Within PBE, rock-salt BaO in Fm-3m (remark: without LO-TO splitting) is found to have a highest phonon wavenumber at q = 0 (without LO–TO splitting) of 71 1/cm. Measurements on BaO (Fm-3m) find a highest zone-centre phonon of 146 cm⁻¹ (infrared TO mode).